Computed values

AgNi8In3 in R3m | DFT (PBEsol) | average volume per atom: 13.2 Å3/atom
ordered Cd0.2Hg0.8Se in I-4 | PET-MAD-S 1.6+D3(BJ) (machine-learned potential) | average volume per atom: 29.1 Å3/atom
NbMoCr2C2 in Pm | rMS-RPBEl | DOS near EF (about ±0.2 eV): 0.766 states/eV per atom
Cu3Au-type Ni3Sn, +2.4% [001] uniaxial strain | HSEsol | calculated energy band gap: 0.00 eV; vs lab value: unstrained Ni3Sn (P63/mmc): band gap = 0 eV (a metal, no gap)
VCuTe2 in P21/m, 90° spin-spiral state | HSE06 hybrid DFT | max. atomic spin moment ms: 2.107 Bohr magnetons
BaAgTeF in P4/nmm | r2SCAN meta-GGA | average volume per atom: 25.0 Å3/atom
Sc4Ag2ZnAl in R-3m | PET-OMat-S (machine-learned potential) | average volume per atom: 19.9 Å3/atom
SiF4 in C2/c | r²SCAN+D3(BJ) | formation energy from the elements: -3.35 eV per atom
PtNb2S6 in C2/m | r²SCAN+D3(BJ) | calculated energy band gap: 0.00 eV
Ni4CuAl3 in Pmmm | HSE03 | DOS near EF (about ±0.2 eV): 0.437 states/eV per atom
PNO2F6 in C2/m, at 1 GPa | DD-PBE0 | calculated energy band gap: 9.82 eV
Ti3Sn in Pm-3m | SCAN | DOS near EF (about ±0.2 eV): 1.255 states/eV per atom | average Fermi velocity: 2.085 10⁵ m/s
BaSrS2O8 in P-3m1 | SevenNet-0 (machine-learned potential) (remark: without LO-TO splitting) | maximum zone-center phonon frequency (no LO-TO splitting): 1097 cm⁻¹
ScZr2NbC4 in P-1 | r2SCAN meta-GGA | DOS near EF (about ±0.4 eV): 0.151 states/eV per atom | energy relative to the P2/m ordering: -4.685 meV per atom
RuMo4Ni in P3m1, at 7.5 GPa | r2SCAN meta-GGA | change in cell volume: -2.708 %
V3GeN in Cmcm | CHGNet 0.3.0 (machine-learned potential) | average volume per atom: 12.0 Å3/atom